Simulation summary

Crystal  Symmetry  Theory  E_f [eV atom⁻¹]  experiment
tetragonal La3 Si2  P4/mbm  r²SCAN+D4  -0.7  -
orthorhombic Ge3 Ni1 Y1  Cmmm  HSE06+D3  -0.7  -
Co2Si  Pnma  OFR2  -0.4  formation enthalpy = -27.6 kcal/mol, or -0.399 eV/atom (298 K, listed as formation energy)
monoclinic Au1 Cl3  P21/c  revPBE+D3  -0.3  formation enthalpy = -118 kJ/mol (298 K)
orthorhombic Ba1 In2 La2 Se7  Pbam  DFT (PBE)  -1.4  -
α-ZrSi  -  BEEF-vdW  -0.9  formation enthalpy = -37 kcal/mol (FeB type, 298 K)
NaCl-type UN  -  DFT (PBEsol)  -1.4  formation enthalpy = -296.49 kJ/mol, or -1.5365 eV/atom (298.15 K)
TiAl3-type TaPd3  -  DFT (PBEsol)  -0.5  formation enthalpy = -0.3742 eV/atom (direct synthesis calorimetry at 1473 K)
L12 ThRh3  -  OFR2  -0.7  formation enthalpy = -241 kJ/mol, or -0.625 eV/atom (high-temperature direct synthesis calorimetry)
cubic Eu1 F2  Fm-3m  vdW-DF2  -4.1  formation enthalpy = -1188 kJ/mol (298 K, Knudsen effusion with gas dissociation energy)
C-type Lu2O3  -  LAK  -3.8  formation enthalpy = -1878 kJ/mol (powder, 298 K, combustion calorimetry)
sigma-Ta2Al  -  HSE06, corrected for spin-orbit coupling  -0.3  formation enthalpy = -34.2 kJ/mol (298 K, Knudsen effusion mass spectrometry)